Computed values

strontium titanate (Amm2)
functional: GW (G0W0 from LDA)
calculated E_gap: 3.50 eV
observed: SrTiO3 (Pm-3m): band gap = 3.1 eV (powder, diffuse reflectance)

Ga₃ScO₆ (R3)
functional: r2SCAN
calculated E_gap: 3.67 eV

tin monoxide (Pmn2₁), +1.5% shear strain between [001] and [100]
functional: HSE06@PBE
calculated E_gap: 2.00 eV
observed: unstrained SnO (P4/nmm): band gap = 0.7 eV

MgZn₅O₆ (P3m1), +2% biaxial strain in the (0001) plane, other dimensions held
functional: PBE+D3
calculated E_gap: 1.20 eV

ordered HgS₀.₂₅Se₀.₇₅ (P3m1)
functional: MS2
calculated E_gap: 0.00 eV

Y₂In₃N₅ (Immm)
functional: r2SCAN
calculated E_gap: 0.69 eV

GaAlN2 (Cm)
functional: PBE0@PBE
calculated E_gap: 4.57 eV

ordered Sc₀.₅Al₀.₅N (P4/mmm), +2% biaxial strain in the (110) plane
functional: PBE
calculated E_gap: 0.72 eV